compound; space group; system; functional; remark; result; measured
NiCo3B4; Cm; -; HSE06; -; mean density of states in a window of roughly ±0.4 eV centred on EF 0.213 states/eV per atom; -
CoRhMnSi; F-43m; (110) surface plane, 4.1 Å film; HSE06; doubtful; WF 4.37 eV; -
Ga2CdSiAs4; I-42m; -; PBEsol0; -; average volume per atom 22.7 A^3/atom; -
Co5Rh4; I4/mmm; iron atom occupying a cobalt lattice site (next to 8 Co and 4 Rh), 1 in 15; BEEF-vdW; doubtful: it includes the strain energy of another functional's geometry; substitution energy E_sub -0.10 eV; -
VOF; P41212; (100) surface plane, 9.2 Å film; PBEsol; -; E_surf 0.99 J/m2; -
Ba2Sc2O5; Pbam; Cs substituting for Ba, 1 in 8; PBEsol; doubtful: the moment doesn't fit the electron count, so bands are partly filled on this k-mesh; "total spin magnetic moment of the cell 0.778 μB; maximum local spin moment 0.155 μB"; -
Hf3N4; R-3m; (11-20) surface plane, 8.5 Å film; optB88-vdW; -; computed band gap Eg 0.90 eV; bulk Hf3N4 (I-43d): band gap 2.05 eV (soft X-ray absorption and emission spectroscopy)
ordered SrMg0.5Zn0.5; R3m; (11-20) surface plane, 4.7 Å film; r2SCAN; -; E_surf 0.50 J/m2; -
InCuLu; P-62m; (10-10) surface plane, 18.9 Å film; r2SCAN; -; "nearest-neighbor distance averaged over all atoms 2.767 angstrom; film thickness t from the outermost nuclear positions 17.54 angstrom; minimum atomic pair distance r_min 2.683 angstrom"; -
ordered Mg0.4Zn0.6O; C2; -; r2SCAN+D3(BJ)-ATM; -; enthalpy of formation -2.13 eV per atom; -
pyrite-type RhO2; -; (110) surface plane, 3.4 Å film; PBEsol+DMFT; -; computed band gap Eg 0.00 eV; -
La4In2O; I4/mmm; -; r2SCAN; -; "mean density of states in a window of roughly ±0.4 eV centred on EF 0.787 states/eV per atom; Hill shear modulus 26.06 GPa; polycrystalline Young's modulus (Hill) 67.68 GPa; elastic stiffness constant C11 108.8 GPa; elastic stiffness constant C12 38.30 GPa; elastic stiffness constant C13 36.18 GPa"; -
PbB2O3F2; P31m; isolated sheet, 1 layer; r2SCAN+rVV10; doubtful; E_vac − E_CBM 6.65 eV; -
Ni4Mo5TaRu6; Fmm2; -; HSE06; -; mean density of states in a window of roughly ±0.4 eV centred on EF 0.586 states/eV per atom; -
HfRu3C; Pm-3m; F substituting for C, 1 in 8; r2SCAN+SOC; -; substitution energy E_sub 3.42 eV; -
NbKO3; Pm; zinc atom occupying a niobium lattice site, 1 in 8; HSE06; doubtful: the moment doesn't fit the electron count, so bands are partly filled on this k-mesh; "computed largest spacing between adjacent energy levels near the Fermi level 2.322 eV; computed energy separation between the highest filled and lowest empty states 0.000 eV; total spin magnetic moment of the cell 2 μB; maximum local spin moment 0.362 μB"; -